Simulation summary

- YScNi2Zn in Imm2, (100) surface, 10.3 Å film: SOGGA (remark: doubtful: it includes the strain energy of another functional's geometry) γ_surf 1.7 J/m^2
- Sr2PdCuAs4 in Amm2: PET-OMAD-S (machine-learned potential) wavenumber of the lowest-lying optical phonon at the Brillouin zone centre (negative if imaginary) 53.67 cm⁻¹
- CaAuAl in P4/nmm: v2-sregTM electronic density of states near the Fermi level (within about 0.4 eV) 0.455 states/eV per atom
- Fe2Co2PtNi(10-10) in P-3m1, 14.0 Å film: PBEsol computed bandgap energy 0.0 eV
- β-Mg2Si, zirconium-for-magnesium substitution (ZrMg), 1 in 32: N12-SX (remark: doubtful: the moment doesn't fit the electron count, so bands are partly filled on this k-mesh) computed largest E_g near the Fermi energy 0.362 eV, computed ε(lowest unoccupied) − ε(highest occupied) 0.000 eV, total spin moment per cell 0.750 μB, maximum local spin moment 0.143 μB; vs expt.: undoped Mg2Si (Fm-3m): band gap = 0.77 eV (extrapolated to 0 K)
- Zr2Pt2GaBi in I-42d: PET-OMAD-S (machine-learned potential) volume 21 Å3/atom
- CaMn7O12 in Im-3: r²SCAN (remark: not the ground state) a-axis lattice constant 7.358 angstrom
- Ca2Zn7In in C222, cadmium-for-zinc substitution (CdZn) (site 3 of 5), 1 in 21: PET-MAD-S 1.6 (machine-learned potential) substitutional energy 0.0 eV